{"formula": "B2CSe", "sg": "R3m", "xc": "LDA", "directionally averaged hole effective mass (harmonic mean) [m_0]": 0.367}
{"formula": "Cd", "sg": "Fm-3m", "case": "(111) surface, 17.7 Å film", "expt.": "Cd (phase not stated): work function 4.08 eV (average of widely scattered measurements)", "xc": "PBE", "E_vac − EF [eV]": 3.87}
{"formula": "C2Pa", "sg": "I4/mmm", "xc": "MACE-MPA-0 (machine-learned potential)", "average volume per atom [Å3/atom]": 13.2}
{"formula": "CNZr2", "sg": "R-3m", "case": "neutral nitrogen vacancy, 28-atom supercell", "xc": "PBEsol", "avg. 1NN radial relaxation around the defect (+ outward, − inward) [angstrom]": 0.070, "largest host-atom relaxation distance [angstrom]": 0.073}
{"formula": "Co4Ge2PtRu2Si2", "sg": "P3m1", "xc": "PBEsol", "total magnetic moment per atom [Bohr magnetons per atom]": 0.06}
{"formula": "WGeSi", "sg": "Cm", "xc": "MACE-MPA-0 (machine-learned potential)", "ΔEf [eV per atom]": -0.13}
{"formula": "LiNaNbO6Ta", "sg": "R3", "xc": "MACE-MPA-0+D3(BJ) (machine-learned potential)", "θD from the mean sound velocity [K]": 494.5}
{"formula": "periclase (MgO)", "case": "(001) surface plane, 6.3 Å slab", "expt.": "MgO (rocksalt, Fm-3m): electron affinity 0.85 eV (300 K)", "xc": "r²SCAN", "conduction band minimum below the vacuum level [eV]": 1.29}
{"formula": "stishovite (O2Si)", "sg": "P4_2/mnm", "expt.": "optical gap 8.75 eV (single crystal, 290 K, optical absorption threshold)", "xc": "WC", "calculated band-gap energy [eV]": 5.12}
{"formula": "CrGeTe3", "sg": "R-3", "case": "2D sheet, 2-layer", "expt.": "bulk CrGeTe3 (R-3): band gap 0.6 eV (indirect, approximate)", "xc": "HSE06", "calculated band-gap energy [eV]": 0.90}
{"formula": "AlB2P2As", "sg": "P3m1", "case": "(11-20) surface, 8.3 Å film", "xc": "r²SCAN", "conduction band minimum below the vacuum level [eV]": 4.66}
{"formula": "N6Nb3TaV2", "sg": "P-62m", "xc": "PET-OMAD-S (machine-learned potential)", "average volume per atom [Å3/atom]": 10.0}
{"formula": "CGeSi10", "sg": "Cm", "xc": "PBE0@PBE", "calculated band-gap energy [eV]": 1.51}
{"formula": "HLi", "sg": "Fm-3m", "expt.": "shear modulus 35.9 GPa (polycrystal, 298 K, 6Li isotope, ultrasound), Young's modulus 79.3 GPa (polycrystal, 298 K, 7Li isotope, Voigt average of single-crystal constants, ultrasound), C11 63.6 GPa (single crystal, ultrasonic sound velocity), C12 14.9 GPa (298 K, adiabatic, 7Li isotope), C44 46.04 GPa (single crystal, 298 K, natural Li isotopes, adiabatic)", "xc": "PBEsol", "G_Hill [GPa]": 44.41, "Young's modulus E in the Hill approximation [GPa]": 96.06, "elastic stiffness c11 [GPa]": 92.67, "elastic stiffness c12 [GPa]": 11.06, "elastic stiffness c44 [GPa]": 46.99}
{"formula": "cubic AsGa", "case": "(110) surface plane, 10.0 Å slab", "xc": "PBEsol", "mean distance to the closest neighbouring atom [angstrom]": 2.450, "distance between the top and bottom atomic planes of the slab [angstrom]": 8.520, "shortest interatomic distance [angstrom]": 2.432}
{"formula": "GeO4Sn", "sg": "Cmmm", "case": "(010) surface plane, 10.0 Å slab", "xc": "rigid-ion Morse (force field)", "surface energy per unit area [J/m²]": 1.95}